PET-OMat-S (machine-learned potential) gives trigonal NbSSeTe2W (P3m1) (remark: doubtful: it includes the strain energy of another functional's geometry) an energy of mixing from WNbS2Te2 and WNbSe2Te2 in the P3m1 structure of 10.79 meV/atom.
PET-OMAD-S (machine-learned potential) gives rhombohedral GaBSb<sub>2</sub> (R3m, No. 160) an energy of formation of 0.27 eV/atom.
HSE06 predicts that a (11-20)-oriented trigonal GaInAs<sub>2</sub> surface (P3m1, No. 156) (thickness t = 10.3 Å) has an electron affinity of 3.72 eV.
HSE06 predicts that a (11-20)-oriented trigonal Ga<sub>2</sub>BAs<sub>3</sub> surface (P3m1, No. 156) (thickness t = 3.9 Å) has a calculated smallest direct gap of 2.444 eV.
PW91 predicts that rhombohedral NbTaLi<sub>2</sub>O<sub>6</sub> (R3, No. 146) has a volume of 11.5 Å³/atom.
SevenNet-0 (machine-learned potential) predicts that CdHgZn6Se8 (Cm) has a volume of 25.2 Å³/atom.
LDA gives orthorhombic AlScN<sub>2</sub> (Pmmn, No. 59) a highest zone-centre vibration of the computed cell of 697.8 cm⁻¹.
PBE+D3(BJ) gives a neutral tin-on-selenium antisite defect (Sn<sub>Se</sub>) (next to 3 Sn) in trigonal SnGeSe<sub>4</sub> (P-3m1, No. 164) (24-atom host supercell) a mean outward shift of the defect site's first shell of neighbours of 0.017 Å and a largest shift of a host atom of 0.318 Å.
PET-OMat-S (machine-learned potential) gives tetragonal PdK<sub>2</sub>Cl<sub>4</sub> (P4/mmm, No. 123) a volume of 31.0 Å³/atom. As measured, PdK2Cl4 (P4/mmm) has a volume of 28.77 Å³/atom (diffraction).
r2SCAN gives a (100)-oriented α-ZrSi surface (thickness t = 6.9 Å) a work function of 2.62 eV.
PBE gives orthorhombic AuCo<sub>2</sub>Mn (Pmm2, No. 25) a density of states within about 0.2 eV of the Fermi level of 0.930 states/eV per atom, a mean Fermi velocity of 2.306 10⁵ m/s, a spin polarisation near the Fermi level of -65.56 % and a largest spin moment on one atom of 3.456 μB.
PBE gives a (10-10)-oriented wurtzite GaN surface (P6<sub>3</sub>mc, No. 186) (thickness t = 13.9 Å) an ionization energy of 5.68 eV. In experiments on GaN (P63mc), the ionisation energy is 7.5 eV (p-type; sum of electron affinity and band gap).
rSCAN predicts that a (100)-oriented tetragonal LiBaTeF surface (P4/nmm, No. 129) (thickness t = 4.5 Å) has a calculated band gap of 2.56 eV.
PBEsol gives a (010)-oriented monoclinic In<sub>3</sub>PAsSb surface (Cm, No. 8) (thickness t = 4.4 Å) a surface energy of 0.45 J/m2.
PBEsol predicts that tantalum-site zirconium (Zr<sub>Ta</sub>) (next to 7 Ge and 3 Si) in monoclinic Ta<sub>3</sub>Ge<sub>5</sub>Si (C2, No. 5) (1/9 substitution) has a density of states within about 0.4 eV of the Fermi level of 0.310 states/eV per atom.
revPBE gives CaF2-type CoSi<sub>2</sub> (remark: doubtful: it includes the strain energy of another functional's geometry) an energy of formation of -0.40 eV/atom. Experimentally, it has a formation enthalpy of -98.7 kJ/mol (powder, 298 K, Knudsen effusion mass spectrometry).
PBE gives NbVN2 (P-6m2) a lattice constant a of 2.866 Å, a lattice constant c of 5.532 Å, a density of 7.250 g/cm³, a mean distance to the nearest neighbour of 2.131 Å and a shortest distance between two atoms of 2.105 Å.
PBEsol predicts that a neutral phosphorus vacancy (V<sub>P</sub>) in trigonal AlGaNP (P3m1, No. 156) (36-atom host supercell) (remark: doubtful) has a net spin moment of the cell of 0.105 μB and a largest spin moment on one atom of 0.016 μB.
MACE-MPA-0 (machine-learned potential) predicts that a (010)-oriented orthorhombic ScBaGeSi surface (Amm2, No. 38) (thickness t = 4.3 Å) has a surface energy of 0.95 J/m2.
r2SCAN predicts that Mg2Zn2S3Te (Amm2) has a volume of 23.3 Å³/atom.
PBEsol gives a (100)-oriented FeB-type TiSi surface (thickness t = 9.7 Å) a density of states within about 0.2 eV of the Fermi level of 0.559 states/eV per atom.
PET-MAD-S 1.6 (machine-learned potential) predicts that hexagonal Ag<sub>3</sub>Ca<sub>3</sub>AsP<sub>2</sub> (P-6, No. 174) has a transverse speed of sound in a polycrystal of 2.792 km/s and an elastic Debye temperature of 337.5 K.
PBEsol predicts that orthorhombic AlGa<sub>2</sub>In<sub>2</sub>Y<sub>3</sub>N<sub>8</sub> (C222, No. 21) (remark: doubtful: the cell and its end members may not have kept one structure) has an energy of mixing from Y3In4AlN8 and Y3Ga4AlN8 in the C222 structure of 48.18 meV/atom.
HSE06 predicts that a (010) film of YScInN3 (about 7 Å thick (on the ordered crystal's own axes), with Lu for the outermost Y) has an ionization energy of 4.63 eV.
PBE predicts that a (100)-oriented tetragonal AlGa<sub>2</sub>Sb<sub>3</sub> surface (I-4m2, No. 119) (thickness t = 6.6 Å) has a calculated band gap of 0.15 eV.
r2SCAN predicts that a (110)-oriented orthorhombic VTiGe<sub>4</sub> surface (F222, No. 22) (thickness t = 8.5 Å) has a density of states within about 0.2 eV of the Fermi level of 0.431 states/eV per atom, a spin polarisation near the Fermi level of 10.05 % and a largest spin moment on one atom of 1.783 μB.
PBE gives a (001)-oriented monoclinic Cd<sub>2</sub>P<sub>3</sub>I surface (C2/c, No. 15) (thickness t = 3.7 Å) an ionization energy of 4.85 eV.
r2SCAN gives a neutral silicon vacancy (V<sub>Si</sub>) in rhombohedral HfSiC<sub>2</sub> (R3m, No. 160) (28-atom host supercell) a net spin moment of the cell of 2 μB and a largest spin moment on one atom of 0.309 μB.
MACE-MPA-0 (machine-learned potential) predicts that a (111)-oriented AuCu3-type In<sub>3</sub>Sc surface (thickness t = 12.9 Å) has a surface energy of 0.61 J/m2.
optB88-vdW predicts that a two-dimensional crystal of trigonal GaInSSe (P3m1, No. 156) (3 monolayers) (remark: doubtful) has an ionization energy of 5.75 eV.
PBEsol predicts that a (100)-oriented tetragonal Si<sub>3</sub>C<sub>2</sub>Ge surface (I-4m2, No. 119) (thickness t = 8.2 Å) has a surface energy of 1.34 J/m2.
LDA gives a two-dimensional crystal of rhombohedral CrSiTe<sub>3</sub> (R-3, No. 148) (number of layers: 1) an ionization energy of 5.19 eV.